Q: What does PBEsol give for Cd substituting for Ga (3-fold site) in Ga2CS (Cm) (under +3.6% of biaxial strain in the (10-10) plane (on the ordered crystal's own axes), 1 in 16) (remark: doubtful: the moment doesn't fit the electron count, so bands are partly filled on this k-mesh)?
A: The total magnetic moment per cell is 0.766 μ_B and the largest local magnetic moment (spin contribution) is 0.072 μ_B.

Task: estimate the PW91 result for anatase-type ZrO2(001) surface (d_slab = 8.1 Å).
Answer: electron affinity (EA) 2.7 eV
Measurements on ZrO2 (phase not stated) find an electron affinity of 2.4 eV.

Task: estimate the PBE result for orthorhombic GeSiO4(110) surface (C222_1) (d_slab = 15.2 Å).
Answer: average nearest-neighbor distance 1.664 Å, z_max − z_min of the slab's atomic positions 14.08 Å and separation of the closest pair of atoms 1.620 Å

Q: What does optB86b-vdW give for monoclinic CsK4 (C2/m)?
A: The computed energy gap is 0.0 eV.

Q: What does r2SCAN+rVV10 give for a sheet of GaS (P-6m2) (4 layers)?
A: The ionization energy is 5.9 eV.
As measured, GaS (P63/mmc) has an ionisation energy of 6.5 eV (ultraviolet photoemission in ultrahigh vacuum).

Task: estimate the r2SCAN result for tetragonal Y2Al5In (I4/mmm).
Answer: bulk modulus B 77 GPa

Task: estimate the PET-MAD-S 1.6+D3(BJ) (machine-learned potential) result for the V_{Ba}× defect in tetragonal BaS3 (P-42_1m) (supercell size: 32 atoms, chemical potential limit: S-rich).
Answer: E_form 0.7 eV

Q: What does rVV10 give for trigonal Hf2S2SeTe (P3m1) (remark: doubtful: the average over energy may be far from the value at the Fermi level itself, and can even change the other way)?
A: The N(E) within ~0.4 eV of E_F is 0.247 states/eV per atom.

Task: estimate the r2SCAN result for hexagonal Re2C (P6_3/mmc).
Answer: a 2.850 Å and unit-cell parameter c 9.861 Å
Measurements on it find a = 2.842, c = 9.858 Å (powder XRD).

Task: estimate the PBEsol result for a neutral Al-on-In antisite in InAlO3 (P63/mmc) (40-atom cell).
Answer: mean outward relaxation of the nearest neighbours around the defect -0.176 Å and largest displacement of a host atom 0.180 Å

Task: estimate the PBE result for orthorhombic MoGeSi(010) surface (Cmmm) (d_slab = 16.2 Å).
Answer: surface formation energy 1.6 J/m2

Q: What does r2SCAN give for ThCr2Si2-type LaPd2As2(100) surface (d_slab = 8.7 Å)?
A: The vacuum work function is 4.0 eV.

Q: What does r2SCAN give for the (110) surface of antifluorite K2O (Fm-3m) (9.0 Å film)?
A: The electron affinity (EA) is 1.1 eV.

Q: What does PBE give for the V_{Zn}× defect in rhombohedral ZnSiN2 (R3m) (supercell of 28 atoms) (remark: doubtful: the moment doesn't fit the electron count, so bands are partly filled on this k-mesh)?
A: The total magnetic moment per cell is 1.134 μ_B and the largest local magnetic moment (spin contribution) is 0.194 μ_B.

Q: What does HSEsol give for orthorhombic SiO2 (C222_1)?
A: The computed minimum vertical band gap is 7.486 eV.
When SiO2 (P42/mnm) is measured, the optical gap is 8.75 eV (single crystal, 290 K, optical absorption threshold).

Q: What does r2SCAN give for tetragonal ZrTiN2 (P4/mmm) (remark: doubtful: it includes the strain energy of another functional's geometry)?
A: The heat of formation is -1.9 eV per atom.